When Ge3Si7 in Imm2 is calculated with Tersoff (force field) (remark: without LO-TO splitting), the highest zone-center phonon frequency is 525 cm⁻¹. Experiment gives Ge3Si7 (alloy, Fd-3m) a highest zone-centre phonon of 499 cm⁻¹ (film, Raman).
When ordered Sn0.5Ge0.5O2 in Cmmm (-1% biaxial strain in the (001) plane) is calculated with LDA (remark: without LO-TO splitting), the highest zone-center phonon frequency is 813 cm⁻¹.